| Compound | Symmetry | System | measured | Functional | Largest local spin magnetic moment μ_spin [Bohr magnetons] |
|---|---|---|---|---|---|
| Cr8NiCd3O16 | Cm | - | - | r2SCAN | 2.880 |
| NbVO4 | P-4m2 | - | - | HSE03 | 1.536 |
| rhombohedral perovskite MnLaO3 | - | - | MnLaO3 (orthorhombic, Pnma): ordered moment 3.87 μB (for Mn) | r2SCAN | 3.419 |
| Ti2NiMgO6 | R3 | at 7.5 gigapascals | - | r2SCAN | 1.616 |
| EuCo12B6 | R-3m | - | - | PBE+U | 6.660 |
| ordered TiCl1.5I1.5 | Amm2 | - | - | PBE | 0.000 |
| SnTi2MnO6 | R3 | (0001) biaxial strain, ε = -1% | - | LDA | 4.667 |
| CoBr2 | - | 2D form | - | LDA | 2.280 |
| cubic perovskite NiKF3 | - | - | ordered moment 2.2 μB (perovskite, for Ni) | PBEsol | 1.500 |
| Ca2NiB2O6 | P21/c | - | - | r2SCAN | 1.660 |
| ordered Rb0.5K0.5NiF3 | P4/mmm | - | - | r2SCAN | 1.730 |
| 2H-MnBaO3 | P63/mmc | antiferromagnetic order between adjacent (0001) planes | MnBaO3 (P63/mmc): ordered moment 1.31 μB (for Mn, 1.7 K, neutron powder diffraction) | AM05 | 2.197 |
| CoMgO2 | P21/m | - | - | r2SCAN | 2.680 |
| MnFe2Cs5O6 | I-42d | - | - | r2SCAN | 4.170 |
| NbFePb2O6 | Pmm2 | ferromagnetically ordered | PbFe0.5Nb0.5O3 (alloy, rhombohedral perovskite, R3): ordered moment 0.8 μB (polycrystal, for Fe, 77 K, neutron diffraction) | RPBE | 3.620 |
| Mn2SrBaO5 | Pmc21 | ferromagnetically ordered | - | PBEsol | 3.945 |
| VCuBa3O6 | C2/c | - | - | r2SCAN | 0.970 |
| Li4MnVO6 | C2/c | - | - | r2SCAN | 2.920 |
| CrAgS2 | R3m | ferromagnetically ordered | CrAgS2 (R3m): ordered moment 2.66 μB (for Cr, 1.5 K, neutron powder diffraction) | HSEsol | 3.010 |
| TlNiO2 | P63/mmc | - | - | PBE+U | 1.720 |
| MgCuZnO3 | Cm | at 8 GPa | - | PBEsol | 0.567 |
| CrMn4O8 | C2/m | - | - | PBE+U | 4.600 |
| CrCl3 | - | 2D form | - | RPBE | 3.042 |
| ordered Ba0.5Sr0.5Co2O4 | Imm2 | - | - | PBE+U | 2.830 |